Calculated properties

Compound & Space group & measured & Theory & Remark & Result \\
\hline
monoclinic Pb$_3$CdTe$_4$ & C2/m & - & PET-OMAD-S (machine-learned potential) & - & shear modulus (Hill average) 17.96 GPa; Young's modulus (Hill average) 47.31 GPa; Poisson's ratio (Hill average) 0.317; longitudinal speed of sound in a polycrystal 2.868 km/s; transverse speed of sound in a polycrystal 1.484 km/s; elastic Debye temperature 156.3 K \\
Hf2CuNi & Amm2 & - & SevenNet-0 (machine-learned potential) & - & shear modulus (Hill average) 14.44 GPa; Young's modulus (Hill average) 41.69 GPa; Poisson's ratio (Hill average) 0.444; longitudinal speed of sound in a polycrystal 3.472 km/s; transverse speed of sound in a polycrystal 1.102 km/s; elastic Debye temperature 146.1 K \\
monoclinic MgLa$_2$TiO$_6$ & C2/m & - & DFT (PBEsol) & - & shear modulus (Hill average) 82.95 GPa; Young's modulus (Hill average) 212.2 GPa; Poisson's ratio (Hill average) 0.279; longitudinal speed of sound in a polycrystal 6.615 km/s; transverse speed of sound in a polycrystal 3.662 km/s \\
InAlPSb & Cm & - & DFT (PBEsol) & - & shear modulus (Hill average) 30.26 GPa; Young's modulus (Hill average) 77.65 GPa; Poisson's ratio (Hill average) 0.283; Vickers hardness (empirical estimate) 4.569 GPa; longitudinal speed of sound in a polycrystal 4.695 km/s; transverse speed of sound in a polycrystal 2.582 km/s \\
cubic CaHfIrAl & F-43m & - & DFT (PBEsol) & - & shear modulus (Hill average) 58.35 GPa; Young's modulus (Hill average) 152.7 GPa; elastic constant C11 200.0 GPa; elastic constant C12 99.73 GPa; elastic constant C44 64.57 GPa \\
cubic Au$_3$N & Pm-3m & - & DFT (LDA) & - & shear modulus (Hill average) 26.40 GPa; Young's modulus (Hill average) 74.27 GPa; elastic constant C11 234.1 GPa; elastic constant C12 81.36 GPa; elastic constant C44 10.47 GPa \\
tetragonal ScInN$_2$ & P4/nmm & - & PET-OMat-S (machine-learned potential) & - & shear modulus (Hill average) 108.3 GPa; Young's modulus (Hill average) 269.9 GPa; elastic constant C11 347.8 GPa; elastic constant C12 63.69 GPa; elastic constant C13 126.5 GPa; elastic constant C33 268.1 GPa \\
orthorhombic La$_2$GaSi$_2$ & Immm & - & PET-MAD-S 1.6 (machine-learned potential) & - & shear modulus (Hill average) 28.68 GPa; Young's modulus (Hill average) 71.95 GPa; Poisson's ratio (Hill average) 0.254; longitudinal speed of sound in a polycrystal 3.911 km/s; transverse speed of sound in a polycrystal 2.245 km/s; elastic Debye temperature 259.0 K \\
tetragonal Sr$_2$CaAg$_3$ & P4/mmm & - & SevenNet-0 (machine-learned potential) & - & shear modulus (Hill average) 13.24 GPa; Young's modulus (Hill average) 34.73 GPa; elastic constant C11 47.38 GPa; elastic constant C12 21.96 GPa; elastic constant C13 22.01 GPa; elastic constant C33 49.52 GPa \\
β-Y$_2$Si$_2$O$_7$ & - & shear modulus 65 GPa, Young's modulus 188 GPa (beta (type C), ceramic, 300 K, nanoindentation), Poisson's ratio 0.32 & DFT (r2SCAN) & - & shear modulus (Hill average) 62.60 GPa; Young's modulus (Hill average) 164.7 GPa; highest zone-centre vibration of the computed cell 1090 cm⁻¹; Poisson's ratio (Hill average) 0.316; longitudinal speed of sound in a polycrystal 7.616 km/s; transverse speed of sound in a polycrystal 3.954 km/s \\
monoclinic K$_2$HgBr$_2$Cl$_2$ & C2/m & - & DFT (PBEsol) & - & shear modulus (Hill average) 7.58 GPa; Young's modulus (Hill average) 20.18 GPa; highest zone-centre vibration of the computed cell 249.2 cm⁻¹; Poisson's ratio (Hill average) 0.330; longitudinal speed of sound in a polycrystal 2.759 km/s; transverse speed of sound in a polycrystal 1.389 km/s \\
orthorhombic ScMoN$_3$ & Ama2 & - & PET-MAD-S 1.6 (machine-learned potential) & - & shear modulus (Hill average) 59.99 GPa; Young's modulus (Hill average) 157.6 GPa; Poisson's ratio (Hill average) 0.313; longitudinal speed of sound in a polycrystal 6.918 km/s; transverse speed of sound in a polycrystal 3.608 km/s; elastic Debye temperature 508.8 K \\
FeRu3Si4 & Im-3m & - & DFT (r2SCAN) & - & shear modulus (Hill average) 115.5 GPa; Young's modulus (Hill average) 303.8 GPa; highest zone-centre vibration of the computed cell 358.8 cm⁻¹; energy of mixing from FeSi and RuSi in the Pm-3m structure 50.82 meV/atom; Poisson's ratio (Hill average) 0.315; longitudinal speed of sound in a polycrystal 7.228 km/s \\
rhombohedral Na$_2$InBiCl$_6$ & R3 & - & SevenNet-l3i5 (machine-learned potential) & - & shear modulus (Hill average) 4.99 GPa; Young's modulus (Hill average) 13.44 GPa; elastic constant C11 21.06 GPa; elastic constant C12 12.78 GPa; elastic constant C13 11.01 GPa; elastic constant C33 20.15 GPa \\
HgI2Cl & P1 & - & PET-MAD-S 1.6+D3(BJ) (machine-learned potential) & - & shear modulus (Hill average) 4.53 GPa; Young's modulus (Hill average) 11.78 GPa; Poisson's ratio (Hill average) 0.301 \\
hexagonal ZrZnIn & P6$_3$/mmc & - & PET-OMAD-S (machine-learned potential) & doubtful: the cell is unstable against strain in DFT & shear modulus (Hill average) 13.14 GPa; Young's modulus (Hill average) 37.65 GPa; elastic constant C11 120.9 GPa; elastic constant C12 119.5 GPa; elastic constant C13 42.30 GPa; elastic constant C33 188.2 GPa \\
K5AuI4 & C2/m & - & PET-OMAD-S (machine-learned potential) & - & shear modulus (Hill average) 5.49 GPa; Young's modulus (Hill average) 14.38 GPa; Poisson's ratio (Hill average) 0.310; longitudinal speed of sound in a polycrystal 2.358 km/s; transverse speed of sound in a polycrystal 1.237 km/s; elastic Debye temperature 118.8 K \\
trigonal Rb$_2$KAlF$_6$ & P-3m1 & - & DFT (PBEsol) & - & shear modulus (Hill average) 9.57 GPa; Young's modulus (Hill average) 23.34 GPa; elastic constant C11 26.79 GPa; elastic constant C12 7.59 GPa; elastic constant C13 1.44 GPa \\
CdHg3SeS2Te & Cm & - & DFT (PBEsol) & - & shear modulus (Hill average) 13.93 GPa; Young's modulus (Hill average) 38.35 GPa; highest zone-centre vibration of the computed cell 252.7 cm⁻¹; energy of mixing from CdHg3Se3Te and CdHg3S3Te in the R3m structure 2.079 meV/atom; Poisson's ratio (Hill average) 0.377; longitudinal speed of sound in a polycrystal 3.118 km/s \\
ZnGa2S2Te2 & C2 & - & PET-OMAD-S+D3(BJ) (machine-learned potential) & - & shear modulus (Hill average) 25.11 GPa; Young's modulus (Hill average) 63.55 GPa; Poisson's ratio (Hill average) 0.265; longitudinal speed of sound in a polycrystal 3.896 km/s; transverse speed of sound in a polycrystal 2.202 km/s; elastic Debye temperature 252.8 K \\
cubic ScTiW$_4$ & F-43m & - & PET-OMAD-S (machine-learned potential) & - & shear modulus (Hill average) 82.55 GPa; Young's modulus (Hill average) 218.1 GPa; elastic constant C11 293.1 GPa; elastic constant C12 158.3 GPa; elastic constant C44 94.53 GPa; Poisson's ratio (Hill average) 0.321 \\
monoclinic Os$_2$S$_5$ & C2/m & - & MACE-MPA-0 (machine-learned potential) & - & shear modulus (Hill average) 22.77 GPa; Young's modulus (Hill average) 59.93 GPa; Poisson's ratio (Hill average) 0.316; longitudinal speed of sound in a polycrystal 3.666 km/s; transverse speed of sound in a polycrystal 1.902 km/s; elastic Debye temperature 232.1 K \\
Ga4AlSb5 & I-4 & - & PET-OMAD-S (machine-learned potential) & - & shear modulus (Hill average) 27.00 GPa; Young's modulus (Hill average) 68.33 GPa; elastic constant C11 78.64 GPa; elastic constant C12 30.22 GPa; elastic constant C13 36.73 GPa; elastic constant C33 72.48 GPa \\
trigonal InGa$_4$AlP$_6$ & P3m1 & - & GFN1-xTB (tight binding) & - & shear modulus (Hill average) 36.78 GPa; Young's modulus (Hill average) 94.05 GPa; elastic constant C11 124.7 GPa; elastic constant C12 45.57 GPa; elastic constant C13 39.55 GPa; elastic constant C33 138.1 GPa \\